silver monochloride (No. 186) | GFN1-xTB (tight binding) | calculated min. direct gap 2.659 eV [measured: AgCl (Fm-3m): smallest direct gap 5.15 eV (single crystal, direct transition at zone centre)]
rock-salt indium monoantimonide | DFT-PBE | atomic volume 29.1 Å3/atom [measured: InSb (F-43m): volume 34.12 Å³/atom (diffraction)]